Computed values

PtCu5 in Cmmm, neutral Pt-on-Cu antisite (site 3 of 3), 36-atom cell, Pt-rich by GGA-PBEsol → formation energy -0.23 eV
ordered AlAs0.5P0.5 in Pmc21, orthorhombic, (0 1 0) face, 20.4 Å thick layer by GGA-PBEsol → surface energy 0.75 J/m²
In3NAs2 in I-4m2, (100) surface, 4.1 Å film by GGA-PBE → ionization potential 4.55 eV
ordered Mg0.5Cd0.5Se in I-42d, tetragonal, (1 1 0) face, 10.6 Å thick layer by GGA-PBEsol → theoretical band gap 1.92 eV
GeBi2Te4 in R3m, rhombohedral, atomically thin sheet, 1L by LDA (remark: doubtful) → electron affinity 4.98 eV
SiO2 in Pna21 by HSE → theoretical smallest direct gap 7.558 eV [measured: SiO2 (P42/mnm): optical gap = 8.75 eV (single crystal, 290 K, optical absorption threshold)]
lanthanum orthoborate (LaBO3), film with its surfaces parallel to the (010) planes, roughly 8 angstroms thick by GGA-PBEsol → ionization potential 6.33 eV
rocksalt zinc monoxide, (0 0 1) face, 6.4 Å thick layer by MS2 (remark: doubtful: it includes the strain energy of another functional's geometry) → surface energy 0.78 J/m²
AlIn2Ga5As8 in I-4m2 by PET-MAD-S 1.6 (machine-learned potential) → shear modulus (Hill average) 35.84 GPa, Young's modulus (Hill average) 89.95 GPa, highest zone-centre vibration of the computed cell 344.4 cm⁻¹, energy of mixing from InGa3As4 and Al3InAs4 in the P-43m structure 0.716 meV/atom
WCuAl4 in Cmme, orthorhombic, Ni dopant on a Cu site, 1-in-6 replacement by GGA-PBEsol → substitution energy -0.93 eV
V2AlC MAX phase in P63/mmc, P substituting for C, 1 in 8 by LDA → density of states within about 0.4 eV of the Fermi level 0.612 states/eV per atom
ordered InSe0.5S0.5 in P3m1, trigonal, atomically thin sheet, 2L by LDA → electron affinity 4.94 eV
Si2N2O in Cmc21 by GGA-PBE → lattice constant a 8.965 Å, lattice constant b 5.548 Å, lattice constant c 4.896 Å [measured: a = 8.891, b = 5.478, c = 4.83 Å (diffraction, on the paper's own axes)]
silver tantalate (AgTaO3) in R-3c, rhombohedral by GGA-PBE → volume 12.5 Å³ per atom [measured: AgTaO3 (R3c): volume = 12.10 Å³/atom (diffraction)]
TiSSe in P3m1, trigonal, atomically thin sheet, 2L by LDA → cleavage energy 0.31 J/m²
hcp gold in P63/mmc, hexagonal, Cd on a lattice site, 1-in-36 replacement by GGA-PBE → density of states within about 0.4 eV of the Fermi level 0.289 states/eV per atom